DFT results

cubic cesium lithium chromate (F-43m)
functional: GGA-PBEsol
remark: without LO-TO splitting
highest zone-center phonon frequency: 934 cm-1

hexagonal ordered W0.5Mo0.5Se2 (P-6m2)
functional: rev-vdW-DF2
remark: without LO-TO splitting
highest zone-center phonon frequency: 343 cm-1

hexagonal Pt1 Sb1 Sr1 (P-6m2), -0.75% equibiaxial strain in (0001)
functional: PET-OMat-S (machine-learned potential)
remark: without LO-TO splitting
highest zone-center phonon frequency: 185 cm-1

NaBiSe2 (R-3m)
functional: PET-MAD-S 1.6 (machine-learned potential)
remark: without LO-TO splitting
highest zone-center phonon frequency: 169 cm-1

GeSiO4 (P-421m), +1.5% uniaxial strain along [001]
functional: GGA-PBEsol
remark: without LO-TO splitting
highest zone-center phonon frequency: 869 cm-1

ScGa2AlO6 (R3), -2.25% biaxial strain in the (0001) plane, other dimensions held
functional: GGA-PBEsol
remark: without LO-TO splitting
highest zone-center phonon frequency: 722 cm-1

AgInTe2 (I-42d)
functional: GGA-PBE
remark: without LO-TO splitting
highest zone-center phonon frequency: 154 cm-1
experiment: highest zone-centre phonon 168 cm⁻¹ (far-infrared reflectivity)

tetragonal ordered W0.5Mo0.5O3 (P4/mmm)
functional: MACE-MPA-0 (machine-learned potential)
remark: without LO-TO splitting
highest zone-center phonon frequency: 832 cm-1

tetragonal zinc indium sulfide (I-4)
functional: PET-OMAD-S (machine-learned potential)
remark: without LO-TO splitting
highest zone-center phonon frequency: 322 cm-1

phosphorus triiodide, atomically thin sheet
functional: GGA-PBE
remark: without LO-TO splitting
highest zone-center phonon frequency: 301 cm-1

tetragonal germanium diselenide (I-42d), uniaxially strained by +4.5% along [001]
functional: GGA-PBE
remark: without LO-TO splitting
highest zone-center phonon frequency: 280 cm-1

ZnGa6SiN8 (P-42m)
functional: GGA-PBEsol
remark: without LO-TO splitting
highest zone-center phonon frequency: 800 cm-1

orthorhombic Ca3 P1 Sb1 (Pmm2), -2.25% biaxial strain parallel to (010), zero out-of-plane strain
functional: PET-MAD-S 1.6 (machine-learned potential)
remark: without LO-TO splitting
highest zone-center phonon frequency: 295 cm-1

Ga2AsSb (P3m1)
functional: PET-MAD-S 1.6 (machine-learned potential)
remark: without LO-TO splitting
highest zone-center phonon frequency: 252 cm-1

InS, sheet, on the lattice of InSe
functional: GGA-PBEsol
remark: without LO-TO splitting
highest zone-center phonon frequency: 266 cm-1

trigonal B2 N1 P1 (P3m1), under uniaxial strain of +3% in the [0001] direction, other dimensions fixed
functional: PET-OMat-S (machine-learned potential)
remark: without LO-TO splitting
highest zone-center phonon frequency: 865 cm-1

tetragonal Ba2 Cd1 La2 O6 (I4/mmm)
functional: PET-OMat-S (machine-learned potential)
remark: without LO-TO splitting
highest zone-center phonon frequency: 720 cm-1

tetragonal barium titanate, at p = 2 GPa
functional: PET-OMAD-S (machine-learned potential)
remark: without LO-TO splitting
highest zone-center phonon frequency: 505 cm-1
experiment: BaTiO3 (P4mm) at ambient pressure: highest zone-centre phonon 515 cm⁻¹ (single crystal, Raman)

cubic Co3 Nb1 (Pm-3m), in the unit cell of NbIr3
functional: PET-OMat-S (machine-learned potential)
remark: without LO-TO splitting
highest zone-center phonon frequency: 132 cm-1

cubic Ag1 W1 (Pm-3m)
functional: r²SCAN
remark: without LO-TO splitting
highest zone-center phonon frequency: 160 cm-1

aluminum nitride, uniaxially strained by -1% along [0001]
functional: GGA-PBEsol
remark: without LO-TO splitting
highest zone-center phonon frequency: 722 cm-1
experiment: AlN (F-43m): highest zone-centre phonon 646 cm⁻¹ (film, infrared spectroscopic ellipsometry)

AlGaSe2Te (R3m)
functional: PBE+D3(BJ)
remark: without LO-TO splitting
highest zone-center phonon frequency: 338 cm-1

rock-salt tin selenide
functional: LDA
remark: without LO-TO splitting
highest zone-center phonon frequency: 53 cm-1

HgZnSeTe (R3m), -1% biaxial strain in the (10-10) plane
functional: Stillinger-Weber (force field)
remark: without LO-TO splitting
highest zone-center phonon frequency: 309 cm-1

MgNi2O3 (P-3m1), -3% biaxial strain in the (0001) plane, other dimensions held
functional: rigid-ion Morse (force field)
remark: without LO-TO splitting
highest zone-center phonon frequency: 771 cm-1

tetragonal Ni2 Pt1 (I4/mmm), in the unit cell of FeNi2
functional: SevenNet-l3i5 (machine-learned potential)
remark: without LO-TO splitting
highest zone-center phonon frequency: 341 cm-1

hexagonal Ag1 Cs3 O1 (P6_3/mmc)
functional: GGA-PBEsol
remark: without LO-TO splitting
highest zone-center phonon frequency: 315 cm-1

cubic Ru1 Si2 (Fm-3m)
functional: GGA-PBEsol
remark: without LO-TO splitting
highest zone-center phonon frequency: 269 cm-1

tetragonal ordered YIn0.5Ga2.5 (I4/mmm)
functional: MACE-MPA-0 (machine-learned potential)
remark: without LO-TO splitting
highest zone-center phonon frequency: 198 cm-1

1T-TiSe2 (P-3m1)
functional: rev-vdW-DF2
remark: without LO-TO splitting
highest zone-center phonon frequency: 298 cm-1

hexagonal C2 Si1 Zr1 (P6_3mc)
functional: SevenNet-0 (machine-learned potential)
remark: without LO-TO splitting
highest zone-center phonon frequency: 820 cm-1

CdCl2-type nickel chloride
functional: r2SCAN+rVV10
remark: without LO-TO splitting
highest zone-center phonon frequency: 277 cm-1